Q: What does GGA-PBEsol give for In5N2As2Sb [R3m, #160] (uniaxially strained by -1% along [0001])?
A: The energy relative to the unstrained structure is 0.805 meV per atom and the applied uniaxial stress (σ > 0 for tension) is -1.045 GPa.

Q: What does r2SCAN meta-GGA give for Si [C2/m, #12] ((010) in-plane biaxial strain of +3.6%) (remark: without LO-TO splitting)?
A: The highest-frequency Γ mode without LO–TO splitting is 504 cm^-1.
Experimentally, unstrained Si (diamond cubic, Fd-3m) has a highest zone-centre phonon of 520 cm⁻¹ (single crystal, micro-Raman).

Task: estimate the r2SCAN meta-GGA result for BaFePdP2 [F222].
Answer: formation energy per atom -0.84 eV/atom

Task: estimate the r2SCAN meta-GGA result for ScVTa2O8 (scandium vanadium tantalum oxide) [P2, #3] ((001) in-plane biaxial strain of -1.5%).
Answer: lattice parameter along the a axis 4.652 Å, b 5.577 Å, c lattice constant 5.162 Å, crystallographic density Dx 7.263 g/cm³, average distance from each atom to its closest neighbor 1.946 Å and shortest O–neighbor distance in the first coordination shell 1.881 Å

Task: estimate the r2SCAN meta-GGA result for AgAlMo8Nb4Ti2 [C2/m, #12] (uniaxially strained by -0.8% along [100]).
Answer: theoretical band-gap energy 0.00 eV

Q: What does GGA-PBEsol give for SnS2 (tin sulfide) [P2_1/c, #14]?
A: The theoretical band-gap energy is 1.62 eV.
In the lab, SnS2 (hexagonal, P-3m1) shows a band gap of 2.3 eV.

Task: estimate the HSE06 hybrid DFT result for intermetallic ScAuAl [P-62c, #190].
Answer: average volume per atom 18.5 Å3/atom

Task: estimate the HSE06 hybrid DFT result for Pb6CdS7 [I4/mmm] (+0.5% biaxial strain in the (001) plane).
Answer: theoretical direct gap Eg,dir 1.267 eV

Q: What does HSE06+BSE give for cubic AlLiK2H6?
A: The exciton binding energy (lowest direct state) is 0.621 eV, the spectral reflectance at 589 nm is 12.20 % and the refractive index at 589 nm is 2.074.

Task: estimate the GGA-PBEsol result for Hf2N2Se [P63/mmc] (+0.8% biaxial strain in the (0001) plane).
Answer: conduction-band effective mass 0.43 m_0

Q: What does HSE06 hybrid DFT give for Fr2SnH6 (francium tin hydride) [P-3m1, #164]?
A: The crystallographic density Dx is 5.417 g/cm³, the average distance from each atom to its closest neighbor is 2.161 Å, the lattice parameter along the a axis is 6.266 Å, the c lattice constant is 5.146 Å and the mean distance between the tin site and the 6 closest atoms is 1.873 Å.

Q: What does RS-DDH give for C26H16O2 [P2/c, #13]?
A: The theoretical band-gap energy is 4.26 eV.

Q: What does r2SCAN meta-GGA give for Ni6HfGe4 (nickel hafnium germanide) [P-6m2, #187]?
A: The N(E) within ~0.4 eV of EF is 0.478 states/eV per atom, the isotropic shear modulus μ (Hill approximation) is 61.87 GPa, the isotropic Young's modulus in the Voigt–Reuss–Hill (VRH) scheme is 166.6 GPa, the C11 is 248.2 GPa, the C12 is 148.7 GPa and the C13 is 141.7 GPa.

Task: estimate the PBEsol+DMFT result for NbSn2Se4Te2 [P3m1].
Answer: maximum PM-phase persistent d-shell moment 0.210 μ_B, instantaneous d-shell moment (maximum over sites) 1.774 μ_B and quasiparticle mass enhancement factor m*/mb 1.108

Q: What does r2SCAN meta-GGA give for Rb2LiCdF6 (rubidium lithium cadmium fluoride) [Fm-3m, #225] ((001) in-plane biaxial strain of -0.5%)?
A: The N(E) within ~0.2 eV of EF is 0.727 states/eV per atom, the energy relative to the unstrained structure is 0.292 meV per atom and the direction-averaged in-plane stress σip (positive for tension) is -0.385 GPa.

Task: estimate the GGA-PBEsol result for Ag3CuSi2Se6 [P1, #1].
Answer: lattice parameter along the a axis 6.916 Å, b 6.950 Å, c lattice constant 7.080 Å, crystallographic density Dx 5.508 g/cm³, average distance from each atom to its closest neighbor 2.368 Å and shortest Si–neighbor distance in the first coordination shell 2.236 Å

Q: What does DFT-LDA give for Fe6In2SnPb3 [Imm2] (remark: not the ground state)?
A: The theoretical band-gap energy is 0.00 eV.

Task: estimate the rVV10 result for C6F6 [P2_1/c, #14] (remark: doubtful).
Answer: hole effective mass mh* harmonically averaged over directions 3.843 m_0

Task: estimate the GGA-PBEsol result for intermetallic TaPd [P4/nmm, #129].
Answer: average volume per atom 16.1 Å3/atom

Task: estimate the HSE06 hybrid DFT result for ordered Hg0.25Cd0.75Se [R3m, #160].
Answer: crystallographic density Dx 6.079 g/cm³, average distance from each atom to its closest neighbor 2.664 Å, lattice parameter along the a axis 4.354 Å, c lattice constant 42.61 Å and mean distance between the selenium site and the 4 closest atoms 2.665 Å

Task: estimate the GGA-PBEsol result for W3Hf2Ta3C8 [P2/m].
Answer: theoretical band-gap energy 0.00 eV

Task: estimate the r2SCAN meta-GGA result for LuTlSe2 (lutetium thallium selenide) [R-3m, #166].
Answer: formation energy per atom -1.55 eV/atom

Task: estimate the HSE06 hybrid DFT result for In6WO12 (indium tungsten oxide) [R-3, #148] ((10-10) in-plane biaxial strain of +2.4%).
Answer: c lattice constant 9.164 Å, crystallographic density Dx 7.395 g/cm³, average distance from each atom to its closest neighbor 2.022 Å, shortest In–neighbor distance in the first coordination shell 2.055 Å, largest In–ligand distance in the first coordination shell 2.348 Å and perpendicular strain ε⊥ along the (10-10) normal -2.551 %
Experimentally, unstrained In6WO12 (R-3) has a = 9.494, c = 8.952 Å.

Q: What does r2SCAN+rVV10 give for A15 PtCr3 [Pm-3n, #223]?
A: The N(E) within ~0.2 eV of EF is 1.404 states/eV per atom.

Q: What does GGA-PBEsol give for rhombohedral FeBiO3 ((11-20) in-plane biaxial strain of -2%)?
A: The largest local magnetic moment (spin contribution) is 3.477 μ_B, the energy relative to the unstrained structure is 4.948 meV per atom and the direction-averaged in-plane stress σip (positive for tension) is -3.360 GPa.
In experiments on FeBiO3 (R3c), the ordered moment is 3.9 μB (for Fe, give or take 0.2, including the spin that spreads onto neighbouring oxygen, at 5 K, by inelastic neutron scattering, on a single crystal).

Q: What does PET-OMat-S (machine-learned potential) give for Ta7Ni [Im-3m]?
A: The bulk modulus B is 193 GPa.

Q: What does HSE06 hybrid DFT give for intermetallic CrPd8 [I4/mmm, #139] (AFM stacking of FM (101) layers)?
A: The theoretical band-gap energy is 0.00 eV.

Task: estimate the GGA-PBEsol result for NaHS [P21/m] (on the lattice of NaHSe).
Answer: isotropic shear modulus μ (Hill approximation) 3.37 GPa, isotropic Young's modulus in the Voigt–Reuss–Hill (VRH) scheme 8.89 GPa, isotropic Poisson ratio (VRH) 0.320, longitudinal wave speed cL in a polycrystal 2.773 km s⁻¹ and transverse acoustic velocity vT in polycrystalline form 1.428 km s⁻¹

Q: What does GW (G₀W₀@HSE06) give for ScGe2SbTe5 [P3m1, #156] (under 1 GPa pressure) (remark: doubtful)?
A: The theoretical band-gap energy is 0.59 eV.

Task: estimate the EAM (force field) result for intermetallic TiNi4Au [F-43m, #216] (under 2.5 GPa pressure).
Answer: average volume per atom 12.8 Å3/atom

Task: estimate the PBEsol+D3 result for C2H7N3S2 [P-1, #2] (remark: doubtful).
Answer: hole effective mass mh* harmonically averaged over directions 3.836 m_0

Q: What does rigid-ion Morse (force field) give for tetragonal TiCaO3 perovskite?
A: The average volume per atom is 11.3 Å3/atom.
Measurements on it find a volume of 11.76 Å³/atom (298 K, diffraction).